Computed values

Crystal, Symmetry, Theory, Remark, Result, experiment
Ca2Fe2O5, Pnma, vdW-DF2, -, Fe spin magnetic moment ms 3.48 μ_B, "ordered moment 4.5 μB (for Fe, 4.2 K)"
NiWO4, P2/c, MS2, in its own antiferromagnetic order, magnetization M 0.0 μ_B/atom, -
hexagonal tungsten tetraboride, P6₃/mmc, LDA, -, length of lattice vector a 2.916 Å; cell parameter along the c axis 10.885 Å, -
CaMg2Bi2, P-3m1, PBEsol, -, cell parameter along the c axis 7.578 Å, "a = 4.733, c = 7.678 Å (CaAl2Si2 type, trigonal, 300 K, neutron powder diffraction)"